Sr2MnMoO6 (P21/c, No. 14)
functional: r2SCAN+U
largest atomic magnetic moment: 4.16 μ_B
μ_0M_s: 0.00 T
energy advantage of parallel spin alignment over the best alternative arrangement: -14 meV per magnetic atom
lab value: ordered moment 4.17 μB (for Mn, 1.8 K, neutron powder diffraction)

CsRbC2O4 (Pnma, No. 62)
functional: derived from HSE06, and from the study of self-trapping (r2SCAN+rVV10, with the carrier's self-interaction removed), with any spin-orbit correction
theoretical E_g (incl. any SOC shift) − STH level depth: 1.67 eV

Hf2GaAl (211) surface (Amm2, No. 38)
functional: r2SCAN
surface energy: 1.94 J m⁻²

MgTiON (001) surface (P4/nmm, No. 129)
functional: r2SCAN
electron work function: 1.56 eV

Cd27Be6Ga2S35 (P1), (01-1) surface
functional: r2SCAN
remark: may be polar
surface energy: 0.60 J m⁻²

ZrHgCd (001) surface (Pnma, No. 62)
functional: the study of adsorption in HSE06+D4 (starting from r2SCAN's structures)
H* adsorption energy ΔE_ads (hybrid DFT, HSE06+D4): -0.01 eV
adsorption energy E_ads of OH calculated using HSE06 with the D4 dispersion correction: 0.00 eV
E_ads(H) − E_ads(OH) (HSE06+D4): -0.01 eV

pyrite-type rhodium diselenide (100) surface, slab: large
functional: the study of adsorption in BEEF-vdW (on RPBE's structures)
Bayesian error estimate σ for the adsorption energy of oxygen (BEEF-vdW): 0.14 eV
standard deviation σ_BEEF of the binding energy of adsorbed OOH: 0.35 eV
BEEF-vdW error estimate for the adsorption energy of O relative to that of OOH: 0.23 eV

kyanite (Al2SiO5) (P-1, No. 2), (010) facet
functional: r2SCAN
E_vac − E_VBM: 7.46 eV

Mg2Sc2Zr6C3N7 (P-3m1, No. 164)
functional: r2SCAN
average volume per atom: 12.5 A^3/atom

HfRh (Cmcm), (111) surface
functional: r2SCAN
electron work function: 4.18 eV

BaAl2Sb2 (P63/mmc)
functional: r2SCAN+rVV10
density: 4.58 g/cm³
decomposition energy ΔE_d (compound minus competing phases): 59 meV/atom
E_coh: 3.64 eV per atom
density of states at the Fermi level: 0.01 per eV per atom

monoclinic YAM
functional: an estimate of Ce³⁺'s light (r2SCAN+U ΔSCF and a learned potential's force constants, scaled to measurement)
estimated Ce³⁺ 5d→4f emission energy: 2.96 eV

HfSnO4 (Pmmm), (510) surface
functional: r2SCAN
surface energy: 1.48 J m⁻²

Co2Ni2Ge (R-3m, No. 166)
functional: r2SCAN
magnetic moment: 0.00 Bohr magnetons per atom

Zn3Sn3Sb6O16 (Pccm, No. 49)
functional: r2SCAN
formation energy: -1.47 eV per atom

Hf2Fe3Si (P63/mmc, No. 194)
functional: r2SCAN
bulk modulus B_0: 168 GPa

hexagonal Mn5Si3 (P63/mcm)
functional: r2SCAN
magnetic moment: 1.75 Bohr magnetons per atom

cadmium metaborate (010) surface (Pccn, No. 56)
functional: r2SCAN
surface energy: 0.43 J m⁻²

orthorhombic zirconium molybdate
functional: r2SCAN
magnetic moment: 0.00 Bohr magnetons per atom

Rb2SrTaO3N (Pc, No. 7)
functional: r2SCAN+rVV10
shear modulus: 37 GPa
tensile modulus: 92 GPa

Mn2Co12Ir12B (P3, No. 143)
functional: r2SCAN
remark: the magnetic order is undecided
magnetic moment: 1.03 Bohr magnetons per atom

SrHf4N6 (Cmcm, No. 63)
functional: r2SCAN+rVV10
bulk modulus B_0: 200 GPa

V2TeO7 (Pca21, No. 29)
functional: HSE06
theoretical smallest direct gap: 3.88 eV
theoretical band-gap energy (incl. SOC): 3.74 eV

LaAlSi2S6 (R3, No. 146)
functional: r2SCAN
ε_elec from r2SCAN: 5.29

Zn2AuAlS4 (10-17) surface (R-3m, No. 166)
functional: r2SCAN
surface energy: 0.55 J m⁻²

BaSnAs2 (I4/mcm, No. 140), elements: metals
functional: r2SCAN+rVV10
lowest antisite pair formation energy: 2.04 eV

Rb2CoWTe2O12 (C2/m)
functional: r2SCAN+U
average volume per atom: 13.9 A^3/atom

Zr24IrO47 (P1, No. 1)
functional: r2SCAN
density: 6.04 g/cm³
decomposition energy ΔE_d (compound minus competing phases): 72 meV/atom
E_coh: 7.46 eV per atom

Sc2NiAs (Pmmn), (001) surface, no spin
functional: r2SCAN
surface energy: 0.69 J m⁻²

Mg3AsP (P3m1, No. 156)
functional: r2SCAN+rVV10
magnetic moment: 0.00 Bohr magnetons per atom

Ca5Sb3 (P63/mcm)
functional: r2SCAN
average volume per atom: 31.0 A^3/atom
lab value: volume 31.02 Å³/atom (diffraction)

Eu3Al2Si3O12 (Ia-3d, No. 230)
functional: r2SCAN
bulk modulus B_0: 165 GPa